{"formula": "AgCu2Au", "sg": "P3m1", "xc": "DFT-PBEsol", "DOS near EF (about ±0.4 eV) [states/eV per atom]": 0.298}
{"formula": "BP", "case": "sheet, two layers, turned 180°, B over B", "xc": "r2SCAN+rVV10", "binding energy per unit area between the two layers [J/m^2]": 0.275}
{"formula": "MoSTe", "case": "sheet, two layers, parallel, Te over a hollow", "xc": "PBE+D3(BJ)-ATM", "remark": "doubtful", "ionization potential (IP) [eV]": 5.8}
{"formula": "ZrTiNbN3", "sg": "P3m1", "xc": "DFT-PBEsol", "cell parameter a [Å]": 3.097, "lattice constant c [Å]": 7.598, "crystallographic density Dx [g/cm3]": 7.208, "average distance from each atom to its closest neighbor [Å]": 2.170, "mean interatomic distance between niobium and its 6 nearest neighbouring atoms [Å]": 2.198}
{"formula": "3C-silver", "xc": "DFT-PBEsol", "volume [Å³ per atom]": 17, "expt.": "volume 17.06 Å³/atom (diffraction)"}
{"formula": "orthorhombic NbWMo₆", "sg": "Pmmm, orthorhombic", "case": "(1,1) superlattice", "xc": "optB88-vdW", "heat of formation [eV per atom]": 0.0}
{"formula": "trigonal Y₂Au₂SnGe", "sg": "P3m1, trigonal", "case": "(1,1) superlattice", "xc": "DFT-PBE", "heat of formation [eV per atom]": -0.8}
{"formula": "MoTe₂ (molybdenum ditelluride)", "case": "nanosheet, two stacked monolayers, same orientation, tellurium over hollow sites", "xc": "rev-vdW-DF2", "remark": "doubtful", "ionization potential (IP) [eV]": 5.0}
{"formula": "orthorhombic In₂Al₂SbAsP₂", "sg": "Pmm2, orthorhombic", "case": "(1,1) superlattice", "xc": "DFT-PBEsol", "me* [m₀]": 0.09}
{"formula": "rhombohedral TaW₃", "sg": "R3̄m, rhombohedral", "xc": "WC", "remark": "doubtful: it includes the strain energy of another functional's geometry", "heat of formation [eV per atom]": -0.1}
{"formula": "K4BrClI2", "sg": "P21/m", "case": "2 + 2 superlattice", "xc": "DFT (LDA)", "heat of formation [eV per atom]": -1.9}
{"formula": "MgCdTe2", "sg": "P-4m2", "xc": "BLYP", "me* [m₀]": 0.13}
{"formula": "NbSiC2", "sg": "P63mc", "xc": "rSCAN", "calculated energy gap [eV]": 0.0}
{"formula": "hexagonal TiVMo₂N₄", "sg": "P6̄m2, hexagonal", "case": "(2,2) superlattice", "xc": "DFT-PBEsol", "DOS near EF (about ±0.4 eV) [states/eV per atom]": 0.377}
{"formula": "monoclinic Cd₃ZnS₂Se₂", "sg": "Pm, monoclinic", "xc": "DFT-PBE", "cell parameter a [Å]": 7.281, "lattice parameter b [Å]": 4.202, "lattice constant c [Å]": 7.307, "crystallographic density Dx [g/cm3]": 4.926, "average distance from each atom to its closest neighbor [Å]": 2.497, "β (conventional cell) [degrees]": 109.6}
{"formula": "orthorhombic Sc₂TaNbO₈", "sg": "Cmmm, orthorhombic", "case": "(2,2) superlattice", "xc": "RPBE", "remark": "doubtful: it includes the strain energy of another functional's geometry", "heat of formation [eV per atom]": -2.9}
{"formula": "tetragonal AgAuCu₂Sn₂", "sg": "I4mm, tetragonal", "case": "(1,1) superlattice", "xc": "DFT (LDA)", "DOS near EF (about ±0.4 eV) [states/eV per atom]": 0.336}
{"formula": "HfSe₂ (hafnium diselenide)", "case": "nanosheet, parallel bilayer, Se-on-Se stacking", "xc": "DFT (LDA)", "calculated energy gap [eV]": 0.2}
{"formula": "rhombohedral Ag₂TaNbO₆", "sg": "R3̄, rhombohedral", "case": "(1,1) superlattice", "xc": "AM05", "calculated energy gap [eV]": 1.4}
{"formula": "orthorhombic ordered Zn₀.₅Hg₀.₅S", "sg": "Pmn2₁, orthorhombic", "xc": "DFT-PBEsol", "me* [m₀]": 0.08}
{"formula": "EuGe2", "sg": "P6/mmm", "xc": "MACE-MPA-0 (machine-learned potential)", "volume [Å³ per atom]": 24}
{"formula": "VNbAsP", "sg": "Imm2", "xc": "DFT-PBEsol", "volume [Å³ per atom]": 15}
{"formula": "trigonal Co₂PdPtNi₂", "sg": "P3m1, trigonal", "case": "(2,2) superlattice", "xc": "DFT (LDA)", "magnetic moment [μB/atom]": 0.9}
{"formula": "B₂S₂Te", "case": "nanosheet", "xc": "DFT-r2SCAN", "DOS near EF (about ±0.2 eV) [states/eV per atom]": 0.293}
{"formula": "Hf2SnSiO8", "sg": "I-4m2", "xc": "revTPSS", "remark": "doubtful: it includes the strain energy of another functional's geometry", "heat of formation [eV per atom]": -2.7}
{"formula": "trigonal CoNiPtCu₃", "sg": "P3m1, trigonal", "case": "(2,2) superlattice", "xc": "MACE-MPA-0 (machine-learned potential)", "heat of formation [eV per atom]": 0.0}
{"formula": "GeBi2SeTe3", "case": "sheet, two layers, parallel, Se over Bi", "xc": "rVV10", "binding energy per unit area between the two layers [J/m^2]": 0.354}
{"formula": "PtCoSi2", "sg": "Pmc21", "xc": "DFT-r2SCAN", "calculated energy gap [eV]": 0.0}
{"formula": "hexagonal HCdOBr", "sg": "P6₃mc, hexagonal", "xc": "DFT-PBE", "remark": "doubtful: it includes the strain energy of another functional's geometry", "heat of formation [eV per atom]": -1.0}
{"formula": "hexagonal MnFeNi₂Ge₂", "sg": "P6̄m2, hexagonal", "case": "(2,2) superlattice", "xc": "optB86b-vdW", "volume [Å³ per atom]": 12}
{"formula": "TaSSe", "case": "nanosheet, 2L, θ = 180°, Se atop S", "xc": "rev-vdW-DF2", "remark": "doubtful", "E_vac − EF [eV]": 5.8}
{"formula": "trigonal Li₂F", "sg": "P3̄m1, trigonal", "xc": "DFT-PBEsol", "DOS near EF (about ±0.4 eV) [states/eV per atom]": 0.135}